Simulation summary

[r²SCAN+rVV10] TlFeSe2 in C2/m: mean atomic volume = 25.9 Å³/atom; vs experimental value: volume 25.75 Å³/atom (diffraction)
[DFT-r2SCAN] tetragonal Ti4VRu5 in P4/mmm, tetragonal: mean atomic volume = 14.2 Å³/atom